Simulation summary

formula, space group, system, method, remark, highest phonon wavenumber at q = 0 (without LO–TO splitting) [cm-1], experiment
calcium chloride (CaCl2), "R-3m, no. 166", -, rev-vdW-DF2, without LO-TO splitting, 233, -
TiPSe, "Immm, no. 71", at the lattice parameters of ZrPSe, DFT-PBEsol, without LO-TO splitting, 275, -
intermetallic Mo2Ag2Cu, "I4mm, no. 107", -, hybrid DFT (HSE06), without LO-TO splitting, 220, -
intermetallic ZrPtZn, "Cmcm, no. 63", -, HSE03, without LO-TO splitting, 217, -
HfTiN2S, "I4mm, no. 107", "+1% biaxial strain parallel to (001), zero out-of-plane strain", hybrid DFT (HSE06), without LO-TO splitting, 664, -
intermetallic TiRu4, "I4/m, no. 87", -, DFT-PBEsol, without LO-TO splitting, 246, -
intermetallic CoCuPd8, "Cmmm, no. 65", at a pressure of 3 GPa, SevenNet-0 (machine-learned potential), without LO-TO splitting, 224, -
indium aluminum arsenide (InAl2As3), "Imm2, no. 44", -2.4% isotropic strain within the (001) plane, PET-MAD-S 1.6 (machine-learned potential), without LO-TO splitting, 366, -
delafossite PdCoO2, "R-3m, no. 166", "uniaxially strained by +1.5% along [0001], zero transverse strain", DFT (r2SCAN), without LO-TO splitting, 686, "unstrained PdCoO2 (delafossite, R-3m): highest zone-centre phonon 730 cm⁻¹ (single crystal)"
intermetallic CaIn3, "Fm-3m, no. 225", -, DFT (LDA), without LO-TO splitting, 164, -
GeSi5C5Sn, "P3m1, no. 156", -, GFN1-xTB (tight binding), without LO-TO splitting, 834, -
indium aluminum arsenide (In2AlAs3), "C2221, no. 20", -, PET-OMat-S (machine-learned potential), without LO-TO splitting, 330, -
ordered Mg0.25Cd0.75Te, "P3m1, no. 156", uniaxial [1-100] strain of +2%, MACE-MPA-0 (machine-learned potential), without LO-TO splitting, 236, -
Fr2RhF5, P4/mmm, -2% biaxial strain in the (001) plane, DFT (r2SCAN), without LO-TO splitting, 514, -
lead lanthanum niobium oxide (Pb2LaNbO6), "I4/m, no. 87", -, DFT-PBEsol, without LO-TO splitting, 761, -
SF6, "Im-3m, no. 229", at a pressure of 8 GPa, CHGNet 0.3.0+D3(BJ) (machine-learned potential), without LO-TO splitting, 818, -
intermetallic TiCuZnAl, "Pmmm, no. 47", -, DFT (r2SCAN), without LO-TO splitting, 374, -
bismuth tin oxide (Bi12SnO20), "I23, no. 197", -, MACE-MPA-0 (machine-learned potential), without LO-TO splitting, 577, -
barium zirconium lead oxide (Ba3Zr2PbO9), "P-3m1, no. 164", -1.5% isotropic strain within the (0001) plane, DFT (r2SCAN), without LO-TO splitting, 797, -
ordered Sr0.5Ca1.5Zn, "P4mm, no. 99", -, PET-OMat-S (machine-learned potential), without LO-TO splitting, 163, -
Ba2SeH2, "I4/mmm, no. 139", -, DFT-PBEsol, without LO-TO splitting, 856, -
Ruddlesden-Popper Ba2ZrO4, I4/mmm, at 9 GPa, r²SCAN+D3(BJ), without LO-TO splitting, 598, -
intermetallic PdAl2, "P-62m, no. 189", -, PET-OMAD-S (machine-learned potential), without LO-TO splitting, 367, -
ZrTiN2O, "C2/m, no. 12", -, DFT-PBEsol, without LO-TO splitting, 665, -